Simulation summary

Task: estimate the DFT-r2SCAN result for Ge2Sb2Se2Te3 in Cm (+0.75% (100) biaxial strain).
Answer: energy relative to the unstrained cell 2.548 meV/atom and mean in-plane stress, positive in tension 0.948 GPa

Task: estimate the MACE-MPA-0 (machine-learned potential) result for MoVSi in F-43m.
Answer: energy of formation 0.30 eV/atom

Task: estimate the DFT-PBE result for SiGe5N8 in I-4 (-1% (001) biaxial strain).
Answer: calculated smallest direct gap 2.155 eV

Task: estimate the DFT-PBEsol result for TiMo3Co8 in P-4m2 (-1% biaxial strain in the (001) plane).
Answer: strain normal to the (001) plane 0.935 %

Q: What does GFN1-xTB (tight binding) give for In5NP3As in Imm2?
A: The elastic Debye temperature is 234.9 K.

Q: What does DFT-r2SCAN give for SnC (tin carbide) in P63mc?
A: The volume is 16.1 Å³/atom.

Task: estimate the DFT-PBE result for Cs2BiAsO4 in C2.
Answer: mean distance from the As site to its 4 nearest neighbours 1.997 Å

Q: What does DFT-PBE give for PbZrO3 in P4mm?
A: The volume is 15.1 Å³/atom.
Experiment gives PbZrO3 (Pbam) a volume of 14.27 Å³/atom (100 K, diffraction).

Task: estimate the DFT-PBEsol result for KSrNbPO6 in F-43m.
Answer: volume 10.7 Å³/atom

Q: What does DFT-r2SCAN give for ScAlNb2O8 in C222 (+2.4% (010) biaxial strain) (remark: doubtful)?
A: The hole mass (harmonic mean over directions) is 2.887 m_e.

Q: What does SevenNet-0 (machine-learned potential) give for RuNiCu in P3m1?
A: The energy of formation is 0.15 eV/atom.

Q: What does PET-OMat-S (machine-learned potential) give for TaNbN2 in P-6m2?
A: The elastic constant C44 is 194.2 GPa, the Poisson's ratio (Hill average) is 0.230, the longitudinal speed of sound in a polycrystal is 7.408 km/s, the transverse speed of sound in a polycrystal is 4.385 km/s and the elastic Debye temperature is 649.7 K.

Task: estimate the HSE06@PBE result for Ag2S (silver sulfide) in Cmcm ((001) biaxial strain, ε∥ = -2.4%, ε⊥ = 0).
Answer: calculated band gap 2.14 eV
Measurements on unstrained Ag2S (α) find a band gap of 0.9 eV (bulk, approximate).

Q: What does optB88-vdW give for SnGeO2 in Cmc21?
A: The hole mass (harmonic mean over directions) is 1.228 m_e.

Q: What does HSE06@PBE give for a free-standing 2D crystal of Sn4S3Se (remark: doubtful)?
A: The ionization energy is 4.34 eV.

Task: estimate the PET-OMAD-S (machine-learned potential) result for Ti3Si5C8 in P-4.
Answer: elastic constant C44 98.60 GPa, Poisson's ratio (Hill average) 0.316, longitudinal speed of sound in a polycrystal 9.237 km/s, transverse speed of sound in a polycrystal 4.787 km/s and elastic Debye temperature 709.9 K

Task: estimate the LDA+U+SOC result for half-Heusler titanium cobalt antimonide (under an applied pressure of 6 GPa).
Answer: hole mass (harmonic mean over directions) 0.816 m_e
In the lab, TiCoSb (half-Heusler C1b, F-43m) at ambient pressure shows a hole mass of 0.59 m_e (single crystal, light holes, ARPES).

Q: What does DFT-r2SCAN give for B2AsN in P-4m2?
A: The lowest optical phonon at the zone centre (negative if imaginary) is 327.2 cm⁻¹.

Task: estimate the DFT-PBE result for Bi3Sb2Te5 in R-3m (under an applied pressure of 4.5 GPa) (remark: doubtful: it relaxed to a cell whose proportions differ from the given one's by over 8%).
Answer: volume 30.7 Å³/atom

Q: What does DFT-r2SCAN give for LaGeNO2 in Pmma?
A: The density is 7.448 g/cm³, the mean distance to the nearest neighbour is 2.054 Å, the lattice constant a is 5.485 Å, the lattice constant b is 3.816 Å, the lattice constant c is 5.487 Å and the mean distance from the Ge site to its 6 nearest neighbours is 1.935 Å.

Q: What does PW91 give for Sn2CSi in P3m1 (under an applied pressure of 4.5 GPa)?
A: The density of states within about 0.2 eV of the Fermi level is 0.176 states/eV per atom and the mean Fermi velocity is 3.749 10⁵ m/s.

Task: estimate the PBE+D3(BJ) result for CuGaCl4 in P2/m.
Answer: lowest optical phonon at the zone centre (negative if imaginary) -27.77 cm⁻¹

Task: estimate the r²SCAN+D3(BJ) result for As (arsenic) in Im-3m.
Answer: volume 18.3 Å³/atom
As measured, As (R-3m) has a volume of 21.30 Å³/atom (4 K, diffraction).

Task: estimate the DFT-r2SCAN result for LaY5Al2O12 in Cm (+3.38% shear strain between [001] and [010]) (remark: doubtful).
Answer: hole mass (harmonic mean over directions) 1.998 m_e

Q: What does DFT-PBEsol give for GeSiO4 in P63mc?
A: The calculated smallest direct gap is 4.066 eV.

Q: What does SevenNet-l3i5 (machine-learned potential) give for Li2AuSn in F-43m (+2.4% biaxial strain in the (111) plane)?
A: The energy relative to the unstrained cell is 5.390 meV/atom and the mean in-plane stress, positive in tension is 1.995 GPa.

Task: estimate the DFT-r2SCAN result for a free-standing 2D crystal of SbOBr (antimony oxybromide).
Answer: ionization energy 6.73 eV

Q: What does DFT-r2SCAN give for cubic perovskite strontium hafnate?
A: The lowest optical phonon at the zone centre (negative if imaginary) is 43.84 cm⁻¹.

Task: estimate the DFT-r2SCAN result for SiGe5P8 in Pm (remark: doubtful: it includes the strain energy of another functional's geometry).
Answer: energy of formation 0.22 eV/atom

Q: What does DFT-PBE give for H2TaNbO6 in C2/c?
A: The mean distance from the H site to its 4 nearest neighbours is 2.082 Å.

Task: estimate the DFT-PBE result for W6MoN7 in P-6m2.
Answer: density of states within about 0.4 eV of the Fermi level 0.512 states/eV per atom

Q: What does revPBE give for FeNiCdZn in Pmm2?
A: The density of states within about 0.2 eV of the Fermi level is 0.613 states/eV per atom, the mean Fermi velocity is 3.466 10⁵ m/s, the spin polarisation near the Fermi level is -49.54 % and the largest spin moment on one atom is 2.729 μB.